Hf$_{6}$Se$_{5}$S in P$\bar{6}$2m by r²SCAN → ρ$_{calc}$ 11.00 g cm⁻³, mean NN distance 2.675 Å, a 5.947 Å, lattice constant c 7.379 Å, average distance from Se to its 6 nearest neighbors 2.721 Å, average distance from S to its 6 nearest neighbors 2.648 Å
MnP-type PtGe by r²SCAN → a 5.777 Å, lattice parameter b 3.717 Å, lattice constant c 6.114 Å, ρ$_{calc}$ 13.54 g cm⁻³, mean NN distance 2.482 Å, shortest Ge–neighbor distance in the first coordination shell 2.482 Å; vs lab value: a = 5.719, b = 3.697, c = 6.084 Å (diffraction, on the paper's own axes)
Ta$_{4}$NbW in C2/m by PBEsol+DMFT → largest lasting magnetic moment of any d shell in the paramagnetic regime 0.134 μ_B, largest equal-time local magnetic moment of any d shell 1.727 μ_B, quasi-particle mass in units of the bare band mass 1.024
LaYGeMoO$_{8}$ in I$\bar{4}$ by HSE06 → formation energy from the elements -2.71 eV per atom
V$_{6}$Mo$_{3}$MnCr$_{2}$ in Cmmm, +1.2% [010] uniaxial strain by PET-OMat-S (machine-learned potential) → total energy per atom referenced to zero strain 0.674 meV atom⁻¹, applied uniaxial stress (σ > 0 for tension) 1.365 GPa
Ti2Ga in P-62m by HSE06 → formation energy from the elements -0.31 eV per atom; vs lab value: Ti2Ga (P63/mmc): formation enthalpy -117 kJ/mol (powder, 298 K, direct synthesis calorimetry)
Tl2PtBr5Cl in I4mm by r²SCAN → electron effective mass m* 0.48 m0
MgHfIrIn in F-43m by r²SCAN → mean atomic volume 18.1 Å3/atom
SrIrFeB$_{2}$ in I$\bar{4}$m2 by MACE-MPA-0 (machine-learned potential) → C44 29.77 GPa, ν (Hill average) 0.257, longitudinal sound speed in the polycrystalline material 4.572 km s⁻¹, speed of sound (shear waves, polycrystal) 2.615 km s⁻¹, Debye temperature from elastic constants 343.5 K
Au4Co3 in I4/mmm by PBEsol → ρ$_{calc}$ 15.96 g cm⁻³, mean NN distance 2.593 Å, a 2.760 Å, lattice constant c 26.34 Å, mean radius of the first coordination shell around the cobalt site 2.670 Å
NaAuSnSe2 in P2/c by AM05 → electron effective mass m* 0.33 m0
Ga$_{2}$Al$_{2}$PAs$_{3}$ in Fmm2 by r²SCAN → formation energy from the elements -0.56 eV per atom